r²SCAN run on NbZrTi2N4 (Pmm2) finished: volumetric mass density = 6.680 g cm⁻³, average nearest-neighbor distance ⟨dNN⟩ = 2.163 Å, lattice constant a = 3.010 Å, b-axis lattice constant = 5.311 Å, unit-cell parameter c = 5.223 Å, ⟨d⟩ from the Nb site to its 6 NNs = 2.205 Å
MVS run on Mn3Pt (Pm-3m) finished: density of states N(E) averaged over approximately EF ± 0.2 eV = 0.798 states/eV per atom, Fermi-surface average of vF = 3.596 10⁵ m/s, spin polarisation of the electronic states near the Fermi level = -20.84 %, largest local spin magnetic moment μ_spin = 3.402 Bohr magnetons [experimental value: ordered moment = 3 μB (for Mn, give or take 0.3, at 77 K, by neutron diffraction, on a powder)]